Simulation summary

Formula, Functional, V/N [Å3/atom], experimental value
A15 GaNb3, PET-MAD-S 1.6 (machine-learned potential), 17.4, volume 17.21 Å³/atom (diffraction)